DFT results

HfNiGeSi (space group Pm), -1.2% biaxial strain in the (001) plane by PBE -> unit-cell edge length a 6.054 Å, b lattice parameter 3.031 Å, lattice parameter c 6.815 Å, crystallographic density D_x 8.974 g/cm3, mean nearest-neighbour distance 2.463 Å, min. Si–1NN distance 2.303 Å
Li2CaGeO4 (space group I-42m, no. 121), ε_biax = -1.5% in the (001) plane by PBEsol -> unit-cell edge length a 5.049 Å, lattice parameter c 6.734 Å, crystallographic density D_x 3.687 g/cm3, mean nearest-neighbour distance 1.881 Å, min. O–1NN distance 1.768 Å, longest O bond length in the first coordination shell 1.942 Å [measured: unstrained Li2CaGeO4 (I-42m): a = 5.141, c = 6.595 Å]
Hg3SeTe2 (space group Imm2, no. 44) by PBE -> unit-cell edge length a 4.625 Å, b lattice parameter 13.86 Å, lattice parameter c 6.507 Å, crystallographic density D_x 7.450 g/cm3, mean nearest-neighbour distance 2.775 Å
HgTe (space group P3221) by PBEsol -> unit-cell edge length a 4.507 Å, lattice parameter c 10.17 Å, crystallographic density D_x 9.142 g/cm3, mean nearest-neighbour distance 2.743 Å, minimum pair distance r_min around Hg sites 2.743 Å [measured: HgTe (zincblende, F-43m): density 8.076 g/cm³ (300 K)]
Ba5CoPb3O12 (space group Cm, no. 8) by PBE+U -> unit-cell edge length a 10.79 Å, b lattice parameter 18.52 Å, lattice parameter c 3.744 Å, lattice parameter β (conventional cell) 90.10 °
In4GaP2As3 (space group R3m) by PBEsol -> unit-cell edge length a 4.184 Å, lattice parameter c 51.45 Å, crystallographic density D_x 5.209 g/cm3, mean nearest-neighbour distance 2.543 Å
W2MoN3 (space group R3, no. 146), ε_biax = -1.6% in the (0001) plane by PBEsol -> unit-cell edge length a 4.942 Å, lattice parameter c 19.25 Å, crystallographic density D_x 12.37 g/cm3, mean nearest-neighbour distance 1.988 Å, min. W–1NN distance 1.980 Å, longest W bond length in the first coordination shell 2.061 Å
LiMoSO (space group R3m, no. 160) by PBEsol -> unit-cell edge length a 2.973 Å, lattice parameter c 18.44 Å, crystallographic density D_x 5.327 g/cm3, mean nearest-neighbour distance 2.134 Å, min. O–1NN distance 1.975 Å, longest O bond length in the first coordination shell 2.225 Å
2H-SiC (space group P63mc) by r2SCAN -> unit-cell edge length a 3.074 Å, lattice parameter c 5.047 Å, crystallographic density D_x 3.223 g/cm3, mean nearest-neighbour distance 1.882 Å, min. Si–1NN distance 1.882 Å, longest Si bond length in the first coordination shell 1.897 Å [measured: a = 3.08 Å (2H, approximate value), density 3.2 g/cm³ (2H wurtzite, single crystal, X-ray density, X-ray diffraction)]
α-CoSO4, ε_biax = +1.2% in the (100) plane by r2SCAN -> unit-cell edge length a 5.147 Å, b lattice parameter 7.954 Å, lattice parameter c 6.577 Å, crystallographic density D_x 3.824 g/cm3, mean nearest-neighbour distance 1.562 Å, min. S–1NN distance 1.459 Å [measured: CoSO4 (Cmcm): a = 5.198 Å (298 K, powder X-ray diffraction, on the paper's own axes); unstrained CoSO4 (low-temperature orthorhombic, NiSO4 type, Cmcm): density 3.87 g/cm³ (powder, 298 K)]
ZrSiTe, sheet by r2SCAN -> unit-cell edge length a 3.680 Å, mean nearest-neighbour distance 2.789 Å, z_max − z_min of the atomic positions 7.037 Å
GaAl4As5 (space group Cm, no. 8) by r2SCAN -> unit-cell edge length a 13.31 Å, b lattice parameter 4.016 Å, lattice parameter c 9.828 Å, crystallographic density D_x 4.014 g/cm3, mean nearest-neighbour distance 2.456 Å, lattice parameter β (conventional cell) 119.5 °
NbW3Se8 (space group P-6m2, no. 187), ε_biax = +1% in the (0001) plane by r2SCAN+rVV10 -> unit-cell edge length a 3.373 Å, lattice parameter c 26.02 Å, crystallographic density D_x 8.268 g/cm3, mean nearest-neighbour distance 2.554 Å, min. Se–1NN distance 2.545 Å, longest Se bond length in the first coordination shell 2.581 Å
LaIrIn5 (space group P4/mmm, no. 123) by PBEsol -> unit-cell edge length a 4.680 Å, lattice parameter c 7.533 Å, crystallographic density D_x 9.111 g/cm3, mean nearest-neighbour distance 2.910 Å, min. La–1NN distance 3.283 Å, longest La bond length in the first coordination shell 3.309 Å [measured: a = 4.69 Å (single crystal, single-crystal X-ray diffraction)]
Co2Au3In3 (space group P3m1, no. 156), uniaxially strained by +3% along [0001] by rVV10 -> unit-cell edge length a 3.864 Å, lattice parameter c 13.33 Å, crystallographic density D_x 10.14 g/cm3, mean nearest-neighbour distance 2.651 Å, min. Au–1NN distance 2.487 Å, longest Au bond length in the first coordination shell 3.128 Å
B-phase VO2, ε_biax = +1% in the (100) plane by PBE -> unit-cell edge length a 11.88 Å, b lattice parameter 3.751 Å, lattice parameter c 6.497 Å, crystallographic density D_x 3.984 g/cm3, mean nearest-neighbour distance 1.816 Å, min. O–1NN distance 1.689 Å [measured: VO2 (C2/m): a = 12.03, b = 3.69, c = 6.42 Å (powder, on the paper's own axes); unstrained VO2 (VO2(B), C2/m): density 4.05 g/cm³]
Cr2B2C (space group Cmcm, no. 63) by PBE -> unit-cell edge length a 3.148 Å, b lattice parameter 17.64 Å, lattice parameter c 2.799 Å
HfTiN2 (space group C2, no. 5) by PBEsol -> unit-cell edge length a 5.356 Å, b lattice parameter 9.278 Å, lattice parameter c 5.351 Å, crystallographic density D_x 10.11 g/cm3, mean nearest-neighbour distance 2.150 Å, lattice parameter β (conventional cell) 109.4 °
Ag3Cu2NiSn2 (space group Pmm2) by r2SCAN -> unit-cell edge length a 4.502 Å, b lattice parameter 5.708 Å, lattice parameter c 5.061 Å, crystallographic density D_x 9.536 g/cm3, mean nearest-neighbour distance 2.715 Å, min. Cu–1NN distance 2.657 Å
α-AuO2F6, uniaxially strained by -1% along [100] by r2SCAN+D3(BJ) -> unit-cell edge length a 4.673 Å, b lattice parameter 4.970 Å, lattice parameter c 5.093 Å, crystallographic density D_x 5.078 g/cm3, mean nearest-neighbour distance 1.751 Å, min. Au–1NN distance 1.916 Å [measured: AuO2F6 (P-1): a = 4.935, b = 4.98, c = 5.013 Å (single crystal, 151 K, single-crystal X-ray diffraction, on the paper's own axes)]
TiSnSe4 (space group Cmmm, no. 65) by r2SCAN -> unit-cell edge length a 8.774 Å, b lattice parameter 8.897 Å, lattice parameter c 3.868 Å, crystallographic density D_x 5.306 g/cm3, mean nearest-neighbour distance 2.574 Å
In2Al2NAs3 (space group Pm), +2.4% uniaxial strain along [100] by LDA -> unit-cell edge length a 5.543 Å, b lattice parameter 3.771 Å, lattice parameter c 7.959 Å, crystallographic density D_x 5.215 g/cm3, mean nearest-neighbour distance 2.254 Å, min. As–1NN distance 2.418 Å
Ca5OSe4 (space group I4/mmm) by PBEsol -> unit-cell edge length a 4.067 Å, lattice parameter c 28.11 Å, crystallographic density D_x 3.801 g/cm3, mean nearest-neighbour distance 2.672 Å, min. Se–1NN distance 2.712 Å, longest Se bond length in the first coordination shell 3.133 Å
In2Ga2AsSb3 (space group R3m, no. 160) by PBE -> unit-cell edge length a 4.469 Å, lattice parameter c 43.94 Å, crystallographic density D_x 5.304 g/cm3, mean nearest-neighbour distance 2.687 Å